At the DFT-PBEsol level, 2H-silicon carbide (uniaxially strained by -1.2% along [0001]) shows an average volume per atom of 10.3 Å3/atom. Experimentally, unstrained SiC (P63mc) has a volume of 10.34 Å³/atom (diffraction).
According to DFT-PBEsol, β-lithium antimonide (under uniaxial strain of +1.6% in the [110] direction, other dimensions fixed) has a harmonic mean of the directional hole effective masses of 0.272 m_e, a strain-induced change in total energy of 1.099 meV/atom and a σ_uniaxial (tensile > 0) of 1.330 GPa.
At the DFT-PBEsol level, antifluorite sodium sulphide (space group Fm-3m) (at p = 1.5 GPa) shows an average volume per atom of 22.0 Å3/atom. In experiments on Na2S (Fm-3m) at ambient pressure, the volume is 23.39 Å³/atom (diffraction).
At the DFT-PBE level, TaWNb2 (space group F-43m) (remark: without LO-TO splitting) shows a highest phonon wavenumber at q = 0 (without LO–TO splitting) of 227 1/cm.
According to GLLB-SC, zinc blende indium(III) phosphide (space group F-43m) (uniaxially strained by -0.75% along [001]) has a harmonic mean of the directional hole effective masses of 0.181 m_e. In the lab, unstrained InP (F-43m) shows a hole mass of 0.64 m_e (weighted average).
According to DFT-PBE, ordered Hf0.5Ti0.5N (space group R3m) has an enthalpy of formation of -1.44 eV per atom.
At the DFT (LDA) level, WIr2Al (space group P4/mmm) shows an average DOS within approximately ±0.2 eV of the Fermi level of 0.247 states/eV per atom and an average band velocity magnitude at EF of 7.777 10⁵ m/s.
According to GLLB-SC, TiSnS4 (space group I-4) has an electron effective mass of 0.65 m_e.
At the PET-OMAD-S (machine-learned potential) level, zirconium silicon selenide (space group P4/nmm) shows an isotropic shear modulus μ (Hill approximation) of 72.06 GPa, a Young's modulus (Voigt–Reuss–Hill average) of 177.0 GPa, a single-crystal elastic constant C11 of 201.9 GPa, a single-crystal elastic constant C12 of 76.13 GPa, a single-crystal elastic constant C13 of 71.71 GPa and a single-crystal elastic constant C33 of 146.8 GPa.
At the WC level, w-BN (space group P63mc) (+0.75% shear strain between [11-20] and [0001]) shows a harmonic mean of the directional hole effective masses of 0.706 m_e.
At the GFN1-xTB (tight binding) level, zinc blende beryllium selenide (biaxially strained by -2.25% in the (001) plane, cell otherwise fixed) shows a strain-induced change in total energy of 11.86 meV/atom and an avg. in-plane stress (+ = tension) of -5.231 GPa.
According to GW (G₀W₀@PBE), zinc blende boron phosphide (+1.5% biaxial strain parallel to (110)) has a calculated E_gap of 1.81 eV. Experiment gives unstrained BP (adamantine, F-43m) a band gap of 2.0 eV (300 K).
At the AM05 level, half-Heusler TiNiGe (space group F-43m) (at p = 12 GPa) shows an electron effective mass of 0.86 m_e.
According to MACE-MPA-0 (machine-learned potential), vanadium phosphide (space group P63/mmc) has an average volume per atom of 13.3 Å3/atom.
At the LAK level, CuPd3 (space group Pm-3m) (remark: doubtful: it includes the strain energy of another functional's geometry) shows a mixing enthalpy (reference states: Pd and Cu, both in space group Fm-3m) of -83.37 meV/atom.
According to DFT-PBEsol, ordered Sn0.5Ge0.5O2 (space group I-4m2) (-1.5% biaxial strain parallel to (100)) has an isotropic shear modulus μ (Hill approximation) of 62.40 GPa, a Young's modulus (Voigt–Reuss–Hill average) of 167.4 GPa, a strain-induced change in total energy of 5.849 meV/atom, an avg. in-plane stress (+ = tension) of -5.076 GPa and a Poisson's ratio (Hill) of 0.342.